DFT results

At the DD-r2SCANH level, W3S5Se in P3m1 shows a theoretical band gap Eg of 1.30 eV.

According to MS-B86bl, Ni3In2Te2 in C2/m has a theoretical band gap Eg of 0.00 eV.

At the DFT-HSE06 level, Lu3Si7 in Cmmm shows a theoretical band gap Eg of 0.00 eV.

Experiment gives unstrained PbO (orthorhombic, Pbcm) a band gap of 2.7 eV (indirect). According to DD-RSH-CAM, beta-plumbous oxide in Pbcm (+2% uniaxial deformation along [010], cell otherwise fixed) has a theoretical band gap Eg of 3.32 eV.

When unstrained ZnTe (F-43m) is measured, the band gap is 2.39 eV (2 K). At the M05 level, ZnTe (zinc telluride) in P6₄22 ((112̄0) plane strained biaxially by -3.6%, remaining dimensions unchanged) shows a theoretical band gap Eg of 2.19 eV.

According to GW (G0W0@HSE06), ScAlTe₃ in Cmc2₁ has a theoretical band gap Eg of 1.87 eV.

At the DFT-PBEsol level, NdIrInGa4 in P4/mmm shows a theoretical band gap Eg of 0.00 eV.

At the DFT-PBEsol level, TaTi₃Si₄C₈ in R3m (P = 8 GPa) shows a theoretical band gap Eg of 0.00 eV.

According to DFT-HSE06, WMn₄Al in F4̄3m has a theoretical band gap Eg of 0.00 eV.

According to DFT-HSE06, TlGaO₂ in Ima2 has a theoretical band gap Eg of 3.36 eV.

According to PBEsol+D3(BJ), GaAl4Sb2As3 in I-4m2 has a theoretical band gap Eg of 0.73 eV.

When SiSe2 (phase not stated) is measured, the band gap is 2.4 eV. At the AM05 level, SiSe₂ (silicon(IV) selenide) in C222₁ shows a theoretical band gap Eg of 1.96 eV.

At the mTASK level, FeGaI₆ in Cm shows a theoretical band gap Eg of 1.89 eV.

According to DFT-PBEsol, Ir₂Co₈NiRu in C2 has a theoretical band gap Eg of 0.00 eV.

In experiments on C22F14 (P21/c), the optical gap is 1.78 eV (film, spectroscopic ellipsometry). According to r2SCAN+D3(BJ), C₂₂F₁₄ (tetradecafluoropentacene) in C2/m has a theoretical band gap Eg of 2.35 eV.

At the EV93 level, WRh₄ in I4/m shows a theoretical band gap Eg of 0.00 eV.

According to r2SCAN+rVV10, W2TiMoTe8 in P3m1 (+0.8% uniaxial strain along [1-100]) has a theoretical band gap Eg of 0.00 eV.

At the DFT-HSE06 level, RbPbRhF6 in F-43m (at 4 GPa) shows a theoretical band gap Eg of 4.28 eV.

According to DFT-HSE06, ordered LiHf₀.₅Zr₁.₅N₃ in Cm (P = 2 GPa) has a theoretical band gap Eg of 2.80 eV.

At the DFT-HSE06 level, MnPt₂Sb in I4/mmm shows a theoretical band gap Eg of 0.00 eV.

At the DFT (LDA) level, W2Mo2CrN5 in P3m1 (+0.75% uniaxial strain along [0001]) shows a theoretical band gap Eg of 0.00 eV.

According to HSE06+D3, C₄H₁₀ in P2₁/c ((001)-plane biaxial strain: -2.4%) has a theoretical band gap Eg of 8.51 eV.

At the SCAN0 level, BaGe3Te4 in Pm shows a theoretical band gap Eg of 1.70 eV.

At the DFT-HSE06 level, Na₆Si₂O₇ (hexasodium disilicate) in P2/c shows a theoretical band gap Eg of 5.02 eV.

At the DFT-PBEsol level, PdAuAg₂Sn₆ in P2 (uniaxially strained by -1.6% along [100]) shows a theoretical band gap Eg of 0.00 eV.

According to MS0, LaLuAl₂O₆ in P3̄m1 has a theoretical band gap Eg of 3.92 eV.

According to LC-ωPBE, Sr₂HgPAs in Cmc2₁ has a theoretical band gap Eg of 5.17 eV.

At the DFT-PBEsol level, ordered Cd₀.₂₅Mg₀.₇₅O in Pmm2 shows a theoretical band gap Eg of 1.73 eV.

According to DFT-HSE06, Co₂Pd₂Cu₃ in Imm2 (in the Co₂Pd₂Ni₃ lattice) has a theoretical band gap Eg of 0.00 eV.

At the DFT (LDA) level, CaMgZnSi₂ in I4̄m2 shows a theoretical band gap Eg of 0.00 eV.

According to DFT-r2SCAN, ordered ZrFe₄Si₀.₅Ge₁.₅ in Amm2 (ISPIN = 1) has a theoretical band gap Eg of 0.00 eV.

According to DFT-HSE06, Rb2LiNF6 in Fm-3m has a theoretical band gap Eg of 4.09 eV.